Computed values

PBEsol predicts that HfSnS4 (P21/m) has a formation energy of -0.89 eV/atom.
PET-OMat-S (machine-learned potential) predicts that NiPdPtRu<sub>3</sub> (Pmm2) has a lowest optical phonon at the zone centre (negative if imaginary) of 98.64 cm⁻¹.
PBEsol+D3(BJ) predicts that CdGeI<sub>4</sub> (Pm) (-2.25% uniaxial strain along [010], other dimensions held) has a calculated band gap of 1.62 eV.
PBE predicts that GaAlPSb (P2221) (remark: doubtful: it includes the strain energy of another functional's geometry) has an energy relative to the Pmm2 order of -0.351 meV/atom.
Measurements on WN (P-6m2) find a volume of 10.23 Å³/atom (diffraction). PBEsol predicts that WN (F-43m) has a volume of 12.3 Å³/atom.
WC gives Ru<sub>2</sub>CrLi (Fm-3m) (+0.5% biaxial strain in the (001) plane) a density of states within about 0.2 eV of the Fermi level of 0.821 states/eV per atom and a mean Fermi velocity of 3.446 10⁵ m/s.
r2SCAN+D3(BJ) gives BiSb3Se3Te3 (R3m) (-1.5% biaxial strain in the (001) plane) an energy relative to the unstrained cell of 3.779 meV/atom and a mean in-plane stress, positive in tension of -1.343 GPa.
rev-vdW-DF2 predicts that ZnPb<sub>2</sub>F<sub>6</sub> (Immm) (remark: doubtful) has a hole mass (harmonic mean over directions) of 2.886 m_e.
PBE predicts that Zn<sub>4</sub>MgO<sub>8</sub> (F-43m) (remark: doubtful) has a density of states within about 0.4 eV of the Fermi level of 1.242 states/eV per atom.
As measured, MoSi2 (I4/mmm) has a Young's modulus of 407 GPa. As measured, MoSi2 (tetragonal, I4/mmm) has a shear modulus of 164.8 GPa (about 95% dense, 5.991 g/cc). r²SCAN gives hexagonal molybdenum disilicide a shear modulus (Hill average) of 164.2 GPa, a Young's modulus (Hill average) of 395.2 GPa, an elastic constant C11 of 440.7 GPa, an elastic constant C12 of 76.29 GPa and an elastic constant C13 of 130.1 GPa.
PBE predicts that GeSiN<sub>2</sub>O (Cm) (+1% uniaxial strain along [010]) has a lattice constant a of 5.654 Å, a lattice constant b of 9.259 Å, a lattice constant c of 5.028 Å, a density of 3.652 g/cm³, a mean distance to the nearest neighbour of 1.724 Å and a shortest distance from O to its first shell of neighbours of 1.651 Å.
MACE-MPA-0 (machine-learned potential) gives Zr4CoCu (I422) (remark: without LO-TO splitting) a highest zone-center phonon frequency of 197 cm-1.
PBE predicts that a sheet of Sb2SeTe2 (+3% uniaxial strain along a shortest lattice vector, other dimensions held) has a mean distance to the nearest neighbour of 3.012 Å, a height between the outermost atoms of 6.991 Å, a shortest distance from Te to its first shell of neighbours of 3.005 Å and a longest distance from Te to its first shell of neighbours of 3.022 Å.
PBE gives MoMgPb<sub>2</sub>O<sub>6</sub> (C2/m) a density of 8.090 g/cm³, a mean distance to the nearest neighbour of 2.086 Å, a lattice constant a of 9.773 Å, a lattice constant b of 5.676 Å, a lattice constant c of 5.729 Å and a β of the conventional cell of 125.5 °.
PBEsol predicts that MgCd2ZnSe4 (Amm2) (-3.6% uniaxial strain along [100], other dimensions held) has a lowest optical phonon at the zone centre (negative if imaginary) of 27.54 cm⁻¹.
PW91 gives ordered Sn<sub>0.3</sub>Ge<sub>0.6</sub>Si<sub>0.1</sub> (R3m) a density of states within about 0.2 eV of the Fermi level of 0.048 states/eV per atom.